When BaSr$_2$Co$_3$O$_6$ (No. 5) is calculated with r2SCAN+rVV10, the V/N is 15.4 Å³ per atom.
We ran DFT (PBEsol) on brannerite-type ZnV$_2$O$_6$ (No. 12) (under uniaxial strain of +1% in the [001] direction) and found that its V/N is 11.0 Å³ per atom. Experiment gives unstrained ZnV2O6 (C2) a volume of 11.07 Å³/atom (diffraction).
When AgNi$_3$Al$_4$ (No. 123) is calculated with SevenNet-0 (machine-learned potential), the V/N is 13.1 Å³ per atom.
When LaSn (No. 221) is calculated with r2SCAN+rVV10, the V/N is 30.9 Å³ per atom.
We ran SevenNet-0 (machine-learned potential) on Wadsley–Roth Nb$_{12}$WO$_{33}$ ((100) plane strained biaxially by -0.5%) and found that its V/N is 14.5 Å³ per atom.
When PtCu (C2) (-2.4% biaxial strain in the (100) plane) is calculated with r2SCAN meta-GGA, the V/N is 13.3 Å³ per atom.
When AlB2-type HfB$_2$ is calculated with CHGNet 0.3.0 (machine-learned potential), the V/N is 10.0 Å³ per atom. Experimentally, it has a volume of 9.90 Å³/atom (diffraction).
When Al$_2$Ge$_3$ (No. 69) is calculated with r2SCAN meta-GGA, the V/N is 17.5 Å³ per atom.
We ran r2SCAN meta-GGA on Cs2RbKCd4Sb4 (C2/m) (at 2 GPa) and found that its V/N is 35.3 Å³ per atom.
When GaAlPAs (No. 25) (pressurized to 1.5 GPa) is calculated with SevenNet-0 (machine-learned potential), the V/N is 21.7 Å³ per atom.
We ran DFT-LDA on Rh$_7$Co (No. 139) and found that its V/N is 12.9 Å³ per atom.
We ran DFT (PBEsol) on Sc$_5$Co$_4$Pd (No. 123) ((001) plane strained biaxially by -3%) and found that its V/N is 14.6 Å³ per atom.
We ran GFN1-xTB (tight binding) on NbPt3S8 (P-3m1) (+3.6% biaxial strain in the (0001) plane) (remark: doubtful: it relaxed to a cell whose proportions differ from the given one's by over 8%) and found that its V/N is 16.9 Å³ per atom.
We ran r2SCAN meta-GGA on ordered Hg$_{0.5}$Zn$_{0.5}$O (No. 166) and found that its V/N is 13.5 Å³ per atom.
When Fe6C3N2 (R-3m) (at 4 GPa) is calculated with DFT (PBEsol), the V/N is 8.8 Å³ per atom.
When NiAs-type NbS (pressurized to 2.5 GPa) is calculated with DFT-LDA, the V/N is 14.8 Å³ per atom. In experiments on NbS (P63/mmc) at ambient pressure, the volume is 15.42 Å³/atom (diffraction).